First-principles data

Calculations on BeZnS2 (space group P-4m2) with GW (G0W0@PBEsol) yield a calculated smallest direct gap of 4.335 eV.

Calculations on rhombohedral GeC (space group R-3m) (+2.4% uniaxial strain along [0001]) with DFT-LDA yield a calculated smallest direct gap of 1.778 eV.

Calculations on cubic Na3SbSe4 (+1% biaxial strain in the (001) plane) with r²SCAN yield a calculated smallest direct gap of 1.416 eV.

Calculations on AlPS4 (space group I-4) with GGA-PBEsol yield a calculated smallest direct gap of 2.440 eV.

With PBE0, we obtain for rock salt SrTe (space group Fm-3m) a calculated smallest direct gap of 3.910 eV. Experiment gives it a smallest direct gap of 3.6 eV (optical spectroscopy).

Calculations on CaB2SnO6 (space group R-3) with PBE0@PBE yield a calculated smallest direct gap of 6.920 eV.

Calculations on B1 NaH with HSE yield a calculated smallest direct gap of 5.837 eV.

With WC, we obtain for layered LiRhO2 (space group R-3m) a calculated smallest direct gap of 1.422 eV.

With optB88-vdW, we obtain for cooperite (PtS) a calculated smallest direct gap of 0.278 eV. As measured, it has an optical gap of 0.8 eV (300 K, direct).

Calculations on LuBi2O4Br (space group P4/mmm) (on the lattice of LuBi2O4Cl) with HSE06@PBE yield a calculated smallest direct gap of 2.787 eV.

Calculations on rhombohedral NaInSe2 (space group R-3m) (on the lattice of NaInS2) with PBE0@PBE yield a calculated smallest direct gap of 2.902 eV.

With GW (G0W0@PBE), we obtain for GaAlN2 (space group P3m1) a calculated smallest direct gap of 4.306 eV.

With GGA-PBEsol, we obtain for trigonal In2Al2P3As (space group P3m1) a calculated smallest direct gap of 1.312 eV.

Calculations on α-MgH2 (space group P42/mnm) (+2.25% shear strain between [001] and [100]) with HSE06@PBE yield a calculated smallest direct gap of 5.767 eV.

With GW (G0W0@PBEsol), we obtain for rhombohedral LiPF6 (space group R-3) a calculated smallest direct gap of 13.02 eV.

With r2SCANh, we obtain for rock salt SrS (+1.5% shear strain between [001] and [110]) a calculated smallest direct gap of 3.906 eV. As measured, unstrained SrS (NaCl structure, Fm-3m) has a smallest direct gap of 4.83 eV (2 K, at X).

With PBE0@PBE, we obtain for rhombohedral MgCdSe2 (space group R-3m) a calculated smallest direct gap of 2.300 eV.

Calculations on rock-salt CaSe (space group Fm-3m) (at 3 GPa) with GW (G0W0@PBE) yield a calculated smallest direct gap of 4.483 eV. Measurements on CaSe (NaCl type, Fm-3m) at ambient pressure find a smallest direct gap of 4.9 eV (single crystal, 2 K, direct gap at X point).

Calculations on GaBP2 (space group P-4m2) (-1% biaxial strain in the (001) plane) with GW (G0W0@PBE) yield a calculated smallest direct gap of 1.436 eV.

Calculations on zinc-blende ZnS (space group F-43m) with GW (G0W0@PBE) yield a calculated smallest direct gap of 3.359 eV. Measurements on ZnS (F-43m) find a band gap of 3.7 eV (zincblende, 300 K).

With GW (G0W0@PBEsol), we obtain for cubic Na2S a calculated smallest direct gap of 4.226 eV.

Calculations on NaCl-type BaTe with HSEsol yield a calculated smallest direct gap of 2.601 eV.

Calculations on nitratine (NaNO3) (space group R-3c) with HSE yield a calculated smallest direct gap of 5.365 eV.

With HSEsol, we obtain for rhombohedral CuGaS2 (space group R-3m) a calculated smallest direct gap of 2.420 eV. Experimentally, CuGaS2 (chalcopyrite, I-42d) has a band gap of 2.4 eV (300 K).

Calculations on rutile GeO2 (space group P42/mnm) with PW91 yield a calculated smallest direct gap of 1.354 eV. Measurements on it find a band gap of 4.68 eV (rutile, 10 K, optical absorption).

With PBE0@PBE, we obtain for MgO (+2% biaxial strain in the (110) plane) a calculated smallest direct gap of 6.761 eV. Measurements on unstrained MgO (NaCl type, Fm-3m) find a band gap of 8.0 eV.

Calculations on rhombohedral Pb2STe (space group R-3m) with DFT-LDA yield a calculated smallest direct gap of 0.522 eV.

Calculations on hexagonal LiO (space group P63/mmc) with GW (G0W0@PBE) yield a calculated smallest direct gap of 5.316 eV. Experimentally, it has an optical gap of 3.0 eV (powder, 295 K, UV/Vis diffuse reflectance).

With HSE06@PBE, we obtain for AlAs (-1% uniaxial strain along [111]) a calculated smallest direct gap of 2.745 eV. Measurements on unstrained AlAs (zinc blende, F-43m) find a smallest direct gap of 2.9 eV (photoresponse of surface barrier contact).

Calculations on antifluorite Rb2S (space group Fm-3m) with DFT-LDA yield a calculated smallest direct gap of 2.097 eV.

With PBEsol0, we obtain for B2PSb (space group P-4m2) a calculated smallest direct gap of 1.981 eV.

With GGA-PBE, we obtain for orthorhombic InAl2As3 (space group Imm2) (on the lattice of GaAl2As3) a calculated smallest direct gap of 1.436 eV.